First-principles data

At the GW (G0W0 from r2SCAN) level, Ir substituting for Si in orthorhombic MgSiN2 (Pna21) (1 in 8) shows a calculated largest energy gap near the Fermi level of 1.706 eV and a calculated highest occupied to lowest unoccupied eigenvalue gap of 1.706 eV. Measurements on undoped MgSiN2 (wurtzite-type superstructure, orthorhombic, Pna21) find a band gap of 5.6 eV (powder, X-ray absorption and emission spectroscopy).